With DFT-PBEsol, we obtain for Ca₃La₆BC₂Ga₃ [C2/m] (cell parameters taken from Ca₃La₆BC₂Sn₃) a calculated band gap of 0.00 eV.

Calculations on C₂₄H₁₆ [P2₁] (under an applied pressure of 4 GPa) with TASK yield a m_h* (harmonic average over directions) of 1.657 m_0.

With HSE12, we obtain for Lu₆WO₁₂ [R3̄] a calculated band gap of 4.90 eV.

Calculations on YBO₂Se [Cmc2₁] with SG4 yield a compression modulus of 56 GPa.

Experiment gives C9H5N (P-1) a volume of 11.57 Å³/atom (173 K, diffraction). Calculations on C₉H₅N [P1̄] with rVV10 yield a volume of 10.8 A^3/atom.

Calculations on Hf₈NiCu₃ [P4/mmm] with DFT (r2SCAN) yield a density of states within about 0.4 eV of the Fermi energy of 0.584 states/eV per atom.

With DFT-PBEsol, we obtain for Co₃AlCu₂ [Amm2] a volumetric mass density of 8.219 g/cm³, an average distance from each atom to its closest neighbor of 2.441 angstrom, a unit cell dimension a of 3.579 angstrom, a b-axis lattice constant of 3.534 angstrom, a c of 10.57 angstrom and an average Al-site bond length (12 nearest neighbors) of 2.535 angstrom.

With DFT (r2SCAN), we obtain for MgZnSSe [P2/m] a unit cell dimension a of 6.454 angstrom, a b-axis lattice constant of 3.720 angstrom, a c of 6.461 angstrom, a volumetric mass density of 4.560 g/cm³, an average distance from each atom to its closest neighbor of 2.608 angstrom and a ∠(a, c) of the conventional cell of 109.6 deg.